Simulation summary

[r2SCAN+U] TlY8Mn7O24 (P-1): volume = 11.7 Å³ per atom
[r2SCAN meta-GGA] TlF2 (#186): volume = 16.6 Å³ per atom
[r2SCAN meta-GGA] YPt5Sb (#148): volume = 18.2 Å³ per atom
[r2SCAN meta-GGA] Y3Zr3CoSn2 (#189): volume = 24.7 Å³ per atom
[r2SCAN meta-GGA] Pa2Ni9P (#71): volume = 13.0 Å³ per atom
[r2SCAN meta-GGA] Ti2WO7 (#12): volume = 12.7 Å³ per atom
[r2SCAN+rVV10] LiCu4Mg9BeAl5Te20 (P1): volume = 29.7 Å³ per atom
[revTPSS] oP10-chromium tetraboride: volume = 7.2 Å³ per atom; vs measured: CrB4 (Immm): volume = 7.45 Å³/atom (diffraction)